r2SCAN meta-GGA gives monoclinic LaO3Sc (P2_1/m) an atomic volume of 15.9 Å^3/atom. As measured, LaO3Sc (Pnma) has a volume of 13.31 Å³/atom (diffraction). r2SCAN+rVV10 predicts that Co2MnSn (Fm-3m) has a heat of formation of -0.19 eV per atom. In experiments on Co2MnSn (Fm-3m), the formation enthalpy is -62.5 kJ/mol, or -0.162 eV per atom (give or take 0.029, at 298 K, by direct synthesis calorimetry). non-SCC DFTB (tight binding) gives moganite (SiO2) (C2/c) (+3% biaxial strain in the (100) plane, other dimensions held) (remark: doubtful) a total energy per atom referenced to zero strain of 2.525 meV atom⁻¹ and a mean in-plane normal stress in the tension-positive convention of 1.204 GPa. DFT (PBEsol) gives rhombohedral As4In4SZn (R3m) a heat of formation of -0.26 eV per atom. DFT-LDA gives tetragonal AlI4Na (I-4) (remark: without LO-TO splitting) a highest Γ-point phonon frequency of 342 cm^-1. MACE-MPA-0 (machine-learned potential) predicts that orthorhombic As2BaCu4 (Cmmm) (on the lattice of BaCu4P2) (remark: without LO-TO splitting) has a highest Γ-point phonon frequency of 233 cm^-1. PBEsol+D3(BJ) predicts that monoclinic Au2GeS3 (Cc) has a calculated smallest direct gap of 0.332 eV. SevenNet-l3i5 (machine-learned potential) predicts that Nb3WO8 (Pm-3m) (+0.8% uniaxial strain along [111]) has an atomic volume of 10.7 Å^3/atom. r2SCAN+rVV10 gives tetragonal Cu2FePt (P4/mmm) an electronic density of states near the Fermi level (within about 0.4 eV) of 0.561 states/eV per atom, a spin polarization around the Fermi energy of -63.80 % and a largest single-site spin moment (m_max) of 3.252 μ_B. MS0 predicts that rhombohedral ordered Zn0.8Hg0.2S0.2Te0.8 (R3m) has an atomic volume of 27.6 Å^3/atom. r2SCAN meta-GGA gives orthorhombic Ag3Au5V2 (Amm2) (remark: doubtful: the cells may be in different spin or electronic states, so their differences needn't come from the stated change) an electronic density of states near the Fermi level (within about 0.4 eV) of 0.506 states/eV per atom and a highest zone-center phonon frequency of the computed cell of 225.3 cm^-1. DFT-LDA gives monoclinic AlInTe3 (P2_1/m) (on the lattice of BiAlTe3) a calculated electronic band gap of 0.38 eV.